crystal & symmetry & measured & method & remark & formation energy [eV per atom] \\
\hline
Na2TaNbO6 & R3 & - & DFT (PBE) & doubtful: it includes the strain energy of another functional's geometry & -2.6 \\
RbCdBr3 & Pm-3m & RbCdBr3 (Pnma): formation enthalpy -727 kJ/mol, or -1.507 eV per atom (by solution calorimetry) & DFT (PBEsol) & - & -1.3 \\
ordered Ge0.5Si2.5N4 & Pm & - & PW91 & doubtful: it includes the strain energy of another functional's geometry & -0.9 \\
ordered Si2.5Ge0.5C2 & R3m & - & SevenNet-l3i5 (machine-learned potential) & doubtful: it includes the strain energy of another functional's geometry & 0.0 \\